{"formula": "orthorhombic Li₄Mn₃O₈", "sg": "F222", "xc": "r2SCAN+U", "atomic volume [Å3/atom]": 8.6}
{"formula": "CsFeMoF6", "sg": "C2", "xc": "r2SCAN+U", "atomic volume [Å3/atom]": 22.4}
{"formula": "monoclinic K₂NaCoCl₆", "sg": "C2/m", "xc": "r2SCAN+rVV10", "atomic volume [Å3/atom]": 24.5}
{"formula": "rhombohedral Cu₃Mo₂Cl₉", "sg": "R32", "xc": "r2SCAN+rVV10", "atomic volume [Å3/atom]": 24.5}
{"formula": "orthorhombic C₅H₄Se₃", "sg": "Cmc2₁", "xc": "r2SCAN+D4", "atomic volume [Å3/atom]": 15.0}
{"formula": "tetragonal Rb₂Cu₄TeS₃", "sg": "P4/mmm", "xc": "r²SCAN", "atomic volume [Å3/atom]": 21.7}
{"formula": "trigonal YCuTe₂", "sg": "P3m1", "xc": "GGA-PBE", "atomic volume [Å3/atom]": 28.5}
{"formula": "trigonal La₂UN₂", "sg": "P3̄m1", "xc": "HSE", "atomic volume [Å3/atom]": 21.5}
{"formula": "tetragonal CaLaMgH₇", "sg": "I4mm", "xc": "r²SCAN", "atomic volume [Å3/atom]": 10.9}
{"formula": "LiY2B6", "sg": "P2/m", "xc": "r²SCAN", "atomic volume [Å3/atom]": 10.9}
{"formula": "half-Heusler GdPdBi", "xc": "GGA-PBE", "atomic volume [Å3/atom]": 26.0}
{"formula": "rhombohedral potassium hexafluoroniobate", "sg": "R3m", "xc": "GGA-PBE", "atomic volume [Å3/atom]": 29.5, "measured": "KNbF6 (P-4c2): volume = 16.85 Å³/atom (diffraction)"}
{"formula": "hexagonal ThMnNi₄", "sg": "P6̄m2", "xc": "r²SCAN", "atomic volume [Å3/atom]": 14.4}
{"formula": "monoclinic CuZnAlCrSe₄", "sg": "C2", "xc": "r2SCAN+rVV10", "atomic volume [Å3/atom]": 22.2}
{"formula": "orthorhombic lithium aluminum oxide", "sg": "Cccm", "xc": "r²SCAN", "atomic volume [Å3/atom]": 7.8, "measured": "LiAlO2 (P41212): volume = 10.43 Å³/atom (345 K, diffraction)"}
{"formula": "BaZn2P2", "sg": "I4/mmm", "xc": "HSEsol", "atomic volume [Å3/atom]": 20.7, "measured": "volume = 21.37 Å³/atom (diffraction)"}